Simulation summary

## Mg3NP(100) surface in Pnma, orthorhombic, 11.8 Å film
DFT-PBE results
ionization potential: 3.40 eV

## InGaO3, (100) film, about 13 Å thick (on the ordered crystal's own axes), with Sc for the outermost In
DFT-r2SCAN results
ionization potential: 6.73 eV

## SrAl2Si2 in P-3m1, (11-20) surface, 8.4 Å film
DFT-PBEsol results
ionization potential: 3.67 eV

## 3R-molybdenum disulfide in R3m, rhombohedral, sheet, 1 layer
DFT (LDA) results
ionization potential: 6.03 eV
measured: MoS2 (2H monolayer, P63/mmc): ionisation energy 6.02 eV (monolayer, UPS)

## ZnO (zinc oxide) in P42/mnm, tetragonal, (100) surface, 11.0 Å film
DFT (LDA) results
ionization potential: 5.94 eV
measured: ZnO (P63mc): ionisation energy 7.92 eV

## YScN2(110) surface in P4/mmm, tetragonal, 16.5 Å film
BLYP results
ionization potential: 3.01 eV

## Ga2Al3Sb5(010) surface in Cm, monoclinic, 8.8 Å film
DFT-PBE results
ionization potential: 4.73 eV

## CdHgSSe(11-20) surface in R3m, rhombohedral, 8.6 Å film
PBEsol+D3 results
ionization potential: 5.71 eV

## Sc3AlN4(010) surface in C2/m, monoclinic, 7.7 Å film
DFT-PBEsol results
ionization potential: 3.50 eV

## WS2 (tungsten disulfide) in P63/mmc, hexagonal, sheet, 3 layers
PBE+D3(BJ) results
ionization potential: 5.14 eV
measured: WS2 (R3m): ionisation energy 5.74 eV (film, 1 layer)

## InAlSeTe, sheet
DFT-HSE06 results
remark: doubtful
ionization potential: 5.23 eV

## SnSi5(11-20) surface in P3m1, trigonal, 6.0 Å film, hydrogen-capped
HSEsol results
ionization potential: 5.28 eV